* Na2PtTe2 [#36]: r2SCAN+rVV10 volume 26.8 Å3/atom
* Ni3Cu2Ga [#65]: DFT-r2SCAN volume 11.2 Å3/atom
* ordered Zr0.75Ti0.25Fe2 [#160]: DFT-r2SCAN volume 14.5 Å3/atom
* Ti3CBi [#63]: DFT-r2SCAN volume 16.2 Å3/atom
* LiCaBi [F-43m]: DFT-r2SCAN volume 31.4 Å3/atom
* PbZrO4 [#13]: HSEsol volume 12.7 Å3/atom
* Ba3Sn2 [P43212]: DFT-r2SCAN volume 40.2 Å3/atom
* cotunnite-type CaH2 [Pnma]: r2SCAN+rVV10 volume 11.7 Å3/atom [experimental value: volume 12.25 Å³/atom (150 K, diffraction)]
* Nd2Sn2O7 [Fd-3m]: DFT-r2SCAN volume 13.6 Å3/atom
* RhPdAs [P4/nmm]: DFT-r2SCAN volume 15.5 Å3/atom
* BaGe2 [Pnma]: r2SCAN+rVV10 volume 29.9 Å3/atom [experimental value: BaGe2 (I41/amd): volume 27.93 Å³/atom (diffraction)]
* Cu2CdSiTeS3 [#8]: DFT-r2SCAN volume 21.1 Å3/atom